First-principles data

Q: What does DFT-PBEsol give for rhombohedral Al₆MoO₁₂ (#148) (remark: doubtful)?
A: The m_e* is 6.12 mₑ.

Q: What does PBE0 give for PbHg3SSe3 (P3m1) (remark: doubtful)?
A: The calculated E_gap is 1.37 eV.

Q: What does PET-MAD-S 1.6 (machine-learned potential) give for monoclinic Ag₂CdS₃SiTe (#8)?
A: The bulk modulus B_0 is 51 GPa.

Experimentally, CoGeMnRh (LiMgPdSn-type (Y-type) cubic Heusler, F-43m) has a saturation moment per atom of 1.225 μB (5 K, vibrating sample magnetometry up to 50 kOe).
Task: estimate the AM05 result for cubic CoGeMnRh (#216) (+1% strain applied along the [111] axis).
Answer: net magnetization 1.25 μB/atom